crystal & space group & measured & theory & remark & formation energy [eV/atom] \\
\hline
BaMgOSe & Pm & - & r2SCAN & doubtful: it includes the strain energy of another functional's geometry & -2.2 \\
FeLi2RbO3 & Cmcm, #63 & - & PBE+U & - & -1.8 \\
Sn$_{4}$GeS$_{5}$Se$_{5}$ & P3m1 & - & PET-OMat-S+D3(BJ) (machine-learned potential) & - & -0.4 \\
W$_{2}$Cr & P$\bar{3}$m1 & - & PBE & - & 0.4 \\
MgScGaSnN$_{4}$ & Pm & - & LDA & - & -0.9 \\
cubic Si$_{3}$N$_{4}$ & - & formation enthalpy -776 kJ/mol, or -1.149 eV/atom (powder, oxide melt drop solution calorimetry) & PBE & doubtful: it includes the strain energy of another functional's geometry & -1.0 \\
NbWS4 & P-6m2 & - & MACE-MPA-0 (machine-learned potential) & doubtful: it includes the strain energy of another functional's geometry & -0.9 \\
Ga$_{2}$Al$_{4}$NP$_{5}$ & P3m1 & - & PBE & doubtful: it includes the strain energy of another functional's geometry & -0.5 \\
Ba$_{4}$PbSn$_{5}$O$_{15}$ & P4/mmm & - & WC & doubtful: it includes the strain energy of another functional's geometry & -2.2 \\
LiCuH$_{2}$ & P6$_{3}$/mmc & - & PBE & - & 0.0 \\
Li2AgCd & F-43m & - & rev-vdW-DF2 & - & -0.2 \\
MgCdZn$_{2}$O$_{4}$ & Amm2 & - & MS2 & doubtful: it includes the strain energy of another functional's geometry & -1.6 \\